InGaScAlO6 (Cm) (+2.4% biaxial strain in the (001) plane, other dimensions held) was studied in PBEsol, where its calculated smallest valence-to-conduction band gap at the same k-point equals 2.474 eV.
HfSn2SiO8 (#47) (-2% isotropic strain within the (001) plane) was studied in HSE06@PBE, where its calculated smallest valence-to-conduction band gap at the same k-point equals 3.867 eV.
Within B3LYP, Na2VNbO6 (#225) is found to have a calculated smallest valence-to-conduction band gap at the same k-point of 2.122 eV.
Within PBEsol, Li2MgZrO4 (#119) (uniaxially strained by +0.8% along [001]) is found to have a calculated smallest valence-to-conduction band gap at the same k-point of 3.290 eV.
Within GLLB-SC, CaAl2Si2-type BaMg2As2 (#164) is found to have a calculated smallest valence-to-conduction band gap at the same k-point of 2.751 eV.
Within PBEsol, Cu3TeS3Cl (#160) (+2% isotropic strain within the (0001) plane) is found to have a calculated smallest valence-to-conduction band gap at the same k-point of 0.869 eV.
Within PBE0@PBE, In2AlAs3 (#44) (same cell size and shape as In2AlP3) is found to have a calculated smallest valence-to-conduction band gap at the same k-point of 2.308 eV.
Within optB88-vdW, LuScSi2O7 (#5) (+1.2% isotropic strain within the (100) plane) is found to have a calculated smallest valence-to-conduction band gap at the same k-point of 4.832 eV.
Within HSE06@PBE, InGa2P2As (#44) is found to have a calculated smallest valence-to-conduction band gap at the same k-point of 1.500 eV.
Within GW (G0W0@PBE), zinc oxide is found to have a calculated smallest valence-to-conduction band gap at the same k-point of 2.023 eV. As measured, it has a band gap of 3.4 eV (0 K).
Within HSE06@PBE, cubic cesium silver indium chloride (uniaxially strained by -1% along [111]) is found to have a calculated smallest valence-to-conduction band gap at the same k-point of 2.252 eV.
ordered Cd0.75Hg0.25S0.25Te0.75 (#6) (-0.5% isotropic strain within the (100) plane) was studied in RPBE (remark: doubtful: the gap is so narrow that the bands may be crossed or inverted), where its calculated smallest valence-to-conduction band gap at the same k-point equals 0.114 eV.
Within PBE0, BaPbSn2O6 (#123) (uniaxially strained by +0.5% along [001]) is found to have a calculated smallest valence-to-conduction band gap at the same k-point of 4.163 eV.
Within PBE+D3(BJ), ordered Mg0.5Zn0.5GeO3 (#146) is found to have a calculated smallest valence-to-conduction band gap at the same k-point of 2.750 eV.
ordered Mg0.5Zn0.5Se (#160) (pressurized to 4.5 GPa) was studied in PBEsol+U, where its calculated smallest valence-to-conduction band gap at the same k-point equals 2.134 eV.
LiBaAs (P-6m2) (+2.4% biaxial strain in the (0001) plane, other dimensions held) was studied in PBEsol, where its calculated smallest valence-to-conduction band gap at the same k-point equals 0.503 eV.
c-sodium thiophosphate (uniaxially strained by +4.5% along [111]) was studied in optB88-vdW, where its calculated smallest valence-to-conduction band gap at the same k-point equals 1.984 eV. Experiment gives unstrained Na3PS4 (P-421c) a band gap of 4.05 eV (powder, UV-vis diffuse reflectance).
rubidium niobate (#99) (same cell size and shape as KNbO3) was studied in B3LYP, where its calculated smallest valence-to-conduction band gap at the same k-point equals 3.974 eV.
Within RPBE, a freestanding sheet of NaSbSeTe (+2.4% uniaxial strain along the shortest lattice vector, other dimensions fixed) is found to have a calculated smallest valence-to-conduction band gap at the same k-point of 0.643 eV.
Within GW (G0W0@LDA), TlI (Pm-3m) (on the lattice of CsI) is found to have a calculated smallest valence-to-conduction band gap at the same k-point of 3.457 eV. Experiment gives unstrained TlI (Cmcm) a band gap of 2.87 eV (single crystal, 2 K, polarised reflectance).
Within HSE06@PBE, cubic rubidium hexabromostannate is found to have a calculated smallest valence-to-conduction band gap at the same k-point of 2.303 eV.
Within PBEsol, ordered Rb1.5Li0.5O (#224) is found to have a calculated smallest valence-to-conduction band gap at the same k-point of 1.065 eV.
gallium phosphide (#166) was studied in GW (G0W0@PBE), where its calculated smallest valence-to-conduction band gap at the same k-point equals 1.761 eV. Experiment gives GaP (F-43m) a smallest direct gap of 2.9 eV (300 K).
Within HSE06@PBE, Ga6PAs5 (#156) is found to have a calculated smallest valence-to-conduction band gap at the same k-point of 1.665 eV.
Dion–Jacobson layered perovskite CsLaNb2O7 (uniaxially strained by -2% along [100]) was studied in r²SCAN, where its calculated smallest valence-to-conduction band gap at the same k-point equals 2.256 eV.
Within HSE06@PBE, HAlO2 (#58) is found to have a calculated smallest valence-to-conduction band gap at the same k-point of 7.981 eV.
Within HSE06@PBE, Cd2SnZnO4 (#25) is found to have a calculated smallest valence-to-conduction band gap at the same k-point of 2.502 eV.
Within HSE06@PBE, wurtzite AlN (P63mc) (-0.75% biaxial strain in the (0001) plane) is found to have a calculated smallest valence-to-conduction band gap at the same k-point of 5.553 eV. When unstrained AlN (P63mc) is measured, the band gap is 6.0 eV (direct).
Within PBE, cubic SrTiO3 (Pm-3m) (+2.4% biaxial strain in the (110) plane) is found to have a calculated smallest valence-to-conduction band gap at the same k-point of 1.973 eV. When unstrained SrTiO3 (Pm-3m) is measured, the smallest direct gap is 3.85 eV (spectroscopic ellipsometry at room temperature).
Within HSE06@PBE, calcium lanthanum sulfide (#122) is found to have a calculated smallest valence-to-conduction band gap at the same k-point of 3.222 eV. As measured, CaLa2S4 (Th3P4 type, I-43d) has a band gap of 2.7 eV (powder).
Within PBE, MgGa2GeN4 (I-4) (+0.75% biaxial strain in the (001) plane) is found to have a calculated smallest valence-to-conduction band gap at the same k-point of 1.968 eV.
Within GFN1-xTB (tight binding), ordered Sn0.125Si0.375Ge0.5 (#121) (shear strain of +1.2% between the [001] and [110] directions) (remark: doubtful: the gap is so narrow that the bands may be crossed or inverted) is found to have a calculated smallest valence-to-conduction band gap at the same k-point of 0.534 eV.